Computed values

Calculations on Fe1 O6 Pb2 Ti1 (P4/mmm) with PET-OMat-S (machine-learned potential) yield a Hill-averaged shear modulus G_H of 72.74 GPa, a Young's modulus (Voigt–Reuss–Hill average) of 186.9 GPa, an elastic constant C11 of 232.1 GPa, an elastic constant C12 of 106.6 GPa, an elastic constant C13 of 109.0 GPa and an elastic constant C33 of 194.3 GPa.

With SevenNet-l3i5 (machine-learned potential), we obtain for Li2 S1 (P63/mmc) a Hill-averaged shear modulus G_H of 11.45 GPa, a Young's modulus (Voigt–Reuss–Hill average) of 31.41 GPa, a VRH Poisson's ratio of 0.371, a speed of sound (longitudinal, polycrystalline) of 5.612 km s⁻¹, a polycrystalline transverse sound velocity of 2.539 km s⁻¹ and a Debye characteristic temperature from elastic data of 351.1 K.

Calculations on Ca2 Cl1 P1 (P3m1) with LDA yield a Hill-averaged shear modulus G_H of 9.41 GPa, a Young's modulus (Voigt–Reuss–Hill average) of 26.29 GPa, an elastic constant C11 of 71.96 GPa, an elastic constant C12 of 24.33 GPa and an elastic constant C13 of 27.53 GPa.

With PET-OMAD-S (machine-learned potential), we obtain for Ga1 In3 N4 (P-43m) a Hill-averaged shear modulus G_H of 60.24 GPa, a Young's modulus (Voigt–Reuss–Hill average) of 158.2 GPa, an elastic constant C11 of 188.3 GPa, an elastic constant C12 of 117.1 GPa and an elastic constant C44 of 85.72 GPa.

With PET-OMAD-S (machine-learned potential), we obtain for rock-salt InP (Fm-3m) a Hill-averaged shear modulus G_H of 37.85 GPa, a Young's modulus (Voigt–Reuss–Hill average) of 98.11 GPa, an E − E_ZB of 182.9 meV per atom, a VRH Poisson's ratio of 0.296, a speed of sound (longitudinal, polycrystalline) of 4.689 km s⁻¹ and a polycrystalline transverse sound velocity of 2.523 km s⁻¹. As measured, InP (F-43m) has a shear modulus of 33 GPa, a Young's modulus of 95 GPa (polycrystal), a Poisson's ratio of 0.292 (isotropic average of measured elastic constants), a longitudinal speed of sound of 4.99 km/s and a transverse speed of sound of 3.08 km/s.

With PBEsol, we obtain for Mg2 Se1 Te1 (Pmn21) a Hill-averaged shear modulus G_H of 12.63 GPa, a Young's modulus (Voigt–Reuss–Hill average) of 34.38 GPa, a VRH Poisson's ratio of 0.361, a speed of sound (longitudinal, polycrystalline) of 4.021 km s⁻¹ and a polycrystalline transverse sound velocity of 1.876 km s⁻¹.

With PBEsol, we obtain for Se1 Te1 Zn2 (P-4m2) a Hill-averaged shear modulus G_H of 25.69 GPa, a Young's modulus (Voigt–Reuss–Hill average) of 66.96 GPa, an elastic constant C11 of 98.25 GPa, an elastic constant C12 of 27.35 GPa and an elastic constant C13 of 45.72 GPa.

With PET-OMat-S+D3(BJ) (machine-learned potential), we obtain for Al2S3 (P-3m1) a Hill-averaged shear modulus G_H of 29.29 GPa, a Young's modulus (Voigt–Reuss–Hill average) of 73.63 GPa, an elastic constant C11 of 164.3 GPa, an elastic constant C12 of 47.30 GPa, an elastic constant C13 of 12.19 GPa and an elastic constant C33 of 56.46 GPa.